DFT results

compound	symmetry	method	result	measured
RhPb2	#225	SCAN	cell volume per atom 24 Å³/atom	RhPb2 (I4/mcm): volume = 21.64 Å³/atom (diffraction)
CaAlSi	#129	PBEsol	formation energy from the elements -0.4 eV atom⁻¹	-
NbCo4Ag	#216	rMS-RPBEl	total magnetic moment per atom 0.8 μB/atom	-
MoPt2Se4Te2	#164	HISS	largest single-site spin moment (m_max) 2.402 Bohr magnetons	-